ScSiSe₃ [R3̄, No. 148], sheet, 4L / rMS-RPBEl / computed direct gap Eg,dir: 1.593 eV
SiSbSe₃ [R3̄, No. 148], sheet, 1 layer thick / MVS / computed direct gap Eg,dir: 2.184 eV
GaAl2B2N5 [Imm2], (010) surface, 21.4 Å film / GW (G₀W₀@r2SCAN) / computed direct gap Eg,dir: 3.510 eV
ordered CdS₀.₆Se₀.₄(010) [Cm, No. 8], 4.2 Å thick film / DFT-PBEsol / computed direct gap Eg,dir: 2.016 eV
HfCu₂SSe₂(001) [C2/m, No. 12], 6.6 Å thick film / DFT-r2SCAN / computed direct gap Eg,dir: 0.710 eV
Ga₂NP(010) [Cm, No. 8], 5.3 Å thick film / r2SCAN+rVV10 / computed direct gap Eg,dir: 1.308 eV
HfSi₂C₃ [Imm2, No. 44] / DFT-HSE06 / computed direct gap Eg,dir: 1.224 eV
PbTi2O5 [Pmmn] / DFT-HSE06 / computed direct gap Eg,dir: 4.233 eV
ZnSr₂NAs(010) [P2₁/m, No. 11], 4.0 Å thick film / N12-SX / computed direct gap Eg,dir: 1.472 eV
WTe2 [P-6m2], sheet, 1 layer / DFT (LDA) / computed direct gap Eg,dir: 1.069 eV
Ga5P2Sb3 [Imm2], (100) surface, 6.2 Å film / DFT-r2SCAN / computed direct gap Eg,dir: 0.544 eV [experimental value: GaP0.40Sb0.60 (alloy, zinc blende, F-43m): band gap = 1.04 eV (film, 300 K, spectroscopic ellipsometry)]
AlGaS₂Se(010) [Cm, No. 8], 5.6 Å thick film / r2SCAN+rVV10 (remark: doubtful: the cells may differ in a second way, such as a distortion that only some of them made, so their differences needn't come from the stated change) / computed direct gap Eg,dir: 2.518 eV
Cd2SSe [Pmmn], (100) surface, 7.8 Å film / DFT-r2SCAN / computed direct gap Eg,dir: 0.562 eV
Rb2HgO2 [I4/mmm] / DFT-PBEsol / computed direct gap Eg,dir: 2.219 eV
MgBaAsF(100) [P4/nmm, No. 129], 10.9 Å thick film / DFT-HSE06 / computed direct gap Eg,dir: 1.973 eV
BiScTe3 [R3m] / HSE06+D3 / computed direct gap Eg,dir: 0.783 eV
ordered GaAs₀.₆Sb₀.₄(100) [I4̄m2, No. 119], 4.1 Å thick film / MS-PBEl / computed direct gap Eg,dir: 1.007 eV [experimental value: GaAs0.6Sb0.4 (alloy, F-43m): band gap = 0.95 eV (298 K, E0 transition; flash-evaporated films and bulk samples, optical measurement)]
ordered In₀.₄Ga₀.₂Al₀.₄As(100) [C2, No. 5], 4.6 Å thick film / DFT-HSE06 (remark: doubtful: the gap is so narrow that the bands may be crossed or inverted) / computed direct gap Eg,dir: 0.789 eV
BeHgS2 [R3m] / DFT-HSE06 / computed direct gap Eg,dir: 1.869 eV
ordered Sn₀.₅Ge₀.₂₅Si₀.₂₅ [I4̄2d, No. 122] / DFT-HSE06 / computed direct gap Eg,dir: 0.605 eV
AuFrSe(100) [Cmcm, No. 63], 10.9 Å thick film / sX-LDA / computed direct gap Eg,dir: 1.869 eV
GaInS₃ [Cmc2₁, No. 36], sheet, 1 layer thick / HSE06+D3(BJ) / computed direct gap Eg,dir: 3.219 eV [experimental value: bulk GaInS3 (P61): band gap = 2.73 eV (imaging spectroscopic ellipsometry)]
Sc₂YN₃ [Cmcm, No. 63] / DFT-HSE06 / computed direct gap Eg,dir: 1.528 eV
KRb₂OCl(110) [Cmcm, No. 63], 3.9 Å thick film / DFT-HSE06 / computed direct gap Eg,dir: 1.739 eV
Ruddlesden-Popper SnBa₂O₄(100) [I4/mmm, No. 139], 10.4 Å thick film / HSE12 / computed direct gap Eg,dir: 4.063 eV
Ir₂O₂F₃(110) [C2/c, No. 15], 8.7 Å thick film / DFT-HSE06 (remark: doubtful) / computed direct gap Eg,dir: 0.327 eV
Sr2PtH6 [Cmce], (110) surface, 10.3 Å film / WC / computed direct gap Eg,dir: 1.972 eV
InHBr(001) [C2/m, No. 12], 17.9 Å thick film / DFT-HSE06 / computed direct gap Eg,dir: 2.922 eV
Bi₂Ba₄O [I4mm, No. 107] / HISS / computed direct gap Eg,dir: 1.288 eV
Hg₄TeSO₈ [P2, No. 3], sheet, 1 layer thick / HSE06@PBE / computed direct gap Eg,dir: 3.849 eV
ordered Cd₀.₂₅Zn₀.₇₅S₀.₅Se₀.₅(010) [Cm, No. 8], 9.9 Å thick film / DFT-HSE06 / computed direct gap Eg,dir: 2.849 eV
ordered Si₀.₅Ge₀.₂₅Sn₀.₂₅(100) [Ama2, No. 40], H-terminated 12.1 Å slab / rev-vdW-DF2 / computed direct gap Eg,dir: 0.666 eV